Calculated properties

Compound  Space group  Case  Theory  Remark  Result  experiment
β-copper gallium oxide  -  -1.5% biaxial strain parallel to (100)  PBEsol  -  strain energy per atom 3.178 meV atom⁻¹; ⟨σ_∥⟩ (tension positive) -2.923 GPa  -
Al2 O6 Sc1 Y1  P-3m1, #164  -  optB88-vdW  -  volume per atom 11.3 Å^3/atom  -
Cu2O  Pn-3m  +3% uniaxial strain along [111]  PET-OMat-S (machine-learned potential)  -  volume per atom 13.1 Å^3/atom  unstrained Cu2O (Pn-3m): volume = 12.96 Å³/atom (diffraction)
Cd3 Se4  C2/m, #12  -  r2SCAN  -  calculated bandgap 0.43 eV  -
SnZnSSe  -  sheet  HSE06  doubtful  IP 5.19 eV  -
Cr2 Mo1 N4 Ti1  Pmm2, #25  -  PBEsol  -  ρ 7.230 g/cm3; average nearest-neighbor distance ⟨d_NN⟩ 2.054 Å; unit cell dimension a 2.747 Å; length of lattice vector b 5.336 Å; c-axis length 4.761 Å; Ti-site bond length averaged over the 6 nearest neighbours 2.094 Å  -
Cu5 Ni1  C2/m, #12  -0.75% biaxial strain parallel to (001)  EAM (force field)  -  volume per atom 11.6 Å^3/atom  -
SnHfS4  -  sheet, on the lattice of SnPtS4  PBEsol  -  electron affinity (EA) 6.17 eV  -
Al2 La1 O6 Sc1  P4/mmm, #123  -  PBE  -  m_e* 0.81 m0  -
ScTaO₄ (scandium tantalate)  P-4m2, #115  -  PBE  -  unit cell dimension a 3.514 Å; c-axis length 5.247 Å; ρ 7.428 g/cm3; average nearest-neighbor distance ⟨d_NN⟩ 2.019 Å; minimum Ta–neighbor distance d_min 1.979 Å  -
Br4 F1 Na5  I4/mmm, #139  in the unit cell of Ag₅FBr₄  PBEsol  -  average nearest-neighbor distance ⟨d_NN⟩ 2.537 Å; mean first-shell distance ⟨R⟩ for the Na site 2.715 Å  -
bcc niobium  -  -  LAK  -  bulk elastic modulus 159 GPa  bulk modulus = 170 GPa (polycrystal, 293 K)